DFT results

Heusler TiCo2Sn / MACE-MPA-0 (machine-learned potential) / average volume per atom: 13.9 Å3/atom [observed: volume = 13.96 Å³/atom (diffraction)]
Ge3C (P-3m1) / PET-OMAD-S (machine-learned potential) (remark: without LO-TO splitting) / top zone-centre optical mode: 626 cm⁻¹
CoPt7 (Fm-3m) / PET-OMat-S (machine-learned potential) (remark: without LO-TO splitting) / top zone-centre optical mode: 193 cm⁻¹
L12 TiPd3 (Pm-3m), +2% biaxial strain in the (001) plane / DFT (r2SCAN) / ρ: 10.16 g/cm³ / average nearest-neighbor distance: 2.750 Å / minimum first-shell coordination distance d_min of Ti: 2.750 Å / longest Ti–neighbour distance in the first coordination sphere: 2.808 Å / out-of-plane strain normal to (001): -2.205 %
Rb3SO4F (No. 215) / DFT (r2SCAN) (remark: without LO-TO splitting) / top zone-centre optical mode: 1066 cm⁻¹
Co4Al2InGe (No. 47) / hybrid DFT (HSE06) / magnetic moment: 0.43 μB per atom
Ba2MnZn2Sb2O2 (No. 139) / r²SCAN+rVV10 / magnetic moment: 0.54 μB per atom
Lu2Zr2Ag (I4/mmm) / SevenNet-0 (machine-learned potential) (remark: doubtful: it relaxed to a cell whose proportions differ from the given one's by over 8%) / formation energy per atom: -0.08 eV per atom
InAg (P63/mmc) / optB88-vdW / average volume per atom: 23.5 Å3/atom
CdMn2TiO6 (No. 146), on the lattice of CdMn2SnO6 / DFT (PBEsol) / lowest zone-centre optic mode frequency (negative when imaginary): 104.4 cm⁻¹
KBe4Sb3 (No. 123) / hybrid DFT (HSE06) / C13: 16.34 GPa / C33: 53.38 GPa / C44: 11.66 GPa / VRH Poisson's ratio: 0.316 / polycrystalline longitudinal elastic wave velocity v_l: 3.673 km/s / isotropic aggregate V_S: 1.904 km/s
Cs2MnF2Cl4 (No. 139) / DFT (r2SCAN) / average volume per atom: 27.8 Å3/atom
Hg6BeS2Se5 (No. 160) / DFT (PBEsol) / C44: 14.52 GPa / VRH Poisson's ratio: 0.377 / polycrystalline longitudinal elastic wave velocity v_l: 3.146 km/s / isotropic aggregate V_S: 1.400 km/s / Debye characteristic temperature from elastic data: 158.7 K
LaY2NC2 (No. 164), +1% biaxial strain in the (0001) plane / DFT (r2SCAN) / average volume per atom: 17.3 Å3/atom
ordered Ge0.125Si0.875 (No. 25) / GFN1-xTB (tight binding) / average volume per atom: 22.3 Å3/atom
CaB2C2 (Pnnm) / hybrid DFT (HSE06) / formation energy per atom: -0.25 eV per atom